Calculations on B2 RhSc with RPBE yield a cell volume per atom of 17 Å³/atom. In experiments on it, the volume is 16.45 Å³/atom (diffraction).
With BLYP, we obtain for B32 InLi (remark: from a calculation that gave no moduli) a second-order elastic constant C11 of 24.3 GPa, a second-order elastic constant C12 of 27.4 GPa, a second-order elastic constant C13 of 27.4 GPa, a second-order elastic constant C33 of 24.3 GPa, a second-order elastic constant C44 of 15.0 GPa and a second-order elastic constant C66 of 15.0 GPa. Measurements on InLi (Fd-3m) find a C11 of 55.89 GPa (single crystal, 293 K, ultrasonic), a C12 of 41.69 GPa (single crystal, 293 K, ultrasonic) and a C44 of 26.36 GPa (single crystal, 293 K, ultrasonic).
With revPBE+D3, we obtain for cobalt chromite spinel (remark: D3 may have made this false) an ε_inf of 10.3.
With PBE0, we obtain for tetragonal bismuth oxyiodide (space group #129) a calculated Eg (direct) of 3.39 eV. Experiment gives BiOI (P4/nmm) a smallest direct gap of 1.94 eV (298 K, optical absorption).